Computed values

Compound	Space group	System	observed	Functional	Remark	Result
TeSe3O	P1	at 2 GPa	-	DFT (r2SCAN)	-	calculated lowest direct bandgap 1.439 eV
corundum-type Mg4Ta2O9	-	+1.5% biaxial strain parallel to (0001)	-	hybrid DFT (HSE06)	-	calculated lowest direct bandgap 5.798 eV; strain energy 5.333 meV atom⁻¹; average in-plane stress (tensile positive) 5.352 GPa
Tl4F3Br	#47	-	-	SCAN	-	calculated lowest direct bandgap 2.004 eV
wurtzite InSb	#186	uniaxially strained by -1.2% along [0001]	unstrained InSb (F-43m): band gap = 0.16 eV	DFT (r2SCAN)	doubtful: the gap is so narrow that the bands may be crossed or inverted	calculated lowest direct bandgap 0.125 eV
Mg2TiO4	#74	-	-	r2SCAN0	-	calculated lowest direct bandgap 6.251 eV
RhBiSe	#198	-	-	sX-LDA	-	calculated lowest direct bandgap 0.829 eV
CuAl3P2Se2	P-4m2	-	-	SCAN+rVV10	-	calculated lowest direct bandgap 1.178 eV
Hf2SnSiO8	#10	-	-	DFT (PBEsol)	-	calculated lowest direct bandgap 2.260 eV